We ran optB86b-vdW on wurtzite InP (+0.75% shear, axes [0001] and [1-100]) and found that its me* is 0.05 mₑ. Experiment gives InP (P63mc) an electron mass of 0.078 m_e (nanostructure, along c, magneto-photoluminescence up to 29 T).

When Rb2LiPF6 (Fm-3m, no. 225) is calculated with PBEsol (remark: doubtful), the me* is 1.34 mₑ.

When Cs2CuAuCl2Br4 (I4/mmm, no. 139) is calculated with HSE06, the me* is 0.58 mₑ.

We ran SOGGA on C8H6O4S2W (P-1, no. 2) (at 3 GPa) and found that its me* is 2.94 mₑ.

We ran r2SCAN on SrCuSeF (P4/nmm, no. 129) (biaxially strained by -1.5% in the (001) plane) and found that its me* is 0.28 mₑ.

We ran r²SCAN+D3(BJ) on PF3 (Ama2) (+1.5% biaxial strain in the (100) plane, other dimensions held) and found that its me* is 2.01 mₑ.

We ran PBEsol on PbCd2HgSe4 (Ama2) and found that its me* is 0.33 mₑ.

When Rb2ScSbSe4 (P2/m, no. 10) is calculated with TASK, the me* is 0.40 mₑ.

When C2H6Hg (P21/c, no. 14) (+2.25% shear, axes [001] and [010]) is calculated with r²SCAN+D3(BJ)-ATM, the me* is 0.79 mₑ.

When Ba3CaO4 (Cmmm, no. 65) is calculated with TPSS, the me* is 0.52 mₑ.

We ran optB88-vdW on Cs2SeI6 (Fm-3m, no. 225) and found that its me* is 0.26 mₑ.

When BaCaAsH (P63mc, no. 186) is calculated with HLE17, the me* is 1.40 mₑ.

We ran rSCAN on La4HfZrO10 (Amm2, no. 38) and found that its me* is 0.59 mₑ.

We ran mTASK on NaMg2AlSeS3 (Cm) (+1% biaxial strain in the (010) plane) and found that its me* is 0.47 mₑ.

We ran r²SCAN+D3(BJ) on α-tetrathiafulvalene (C6H4S4) (P21/c, no. 14) (remark: doubtful) and found that its me* is 1.32 mₑ.

We ran vdW-DF2 on TaNbN2 (Imm2, no. 44) and found that its me* is 0.52 mₑ.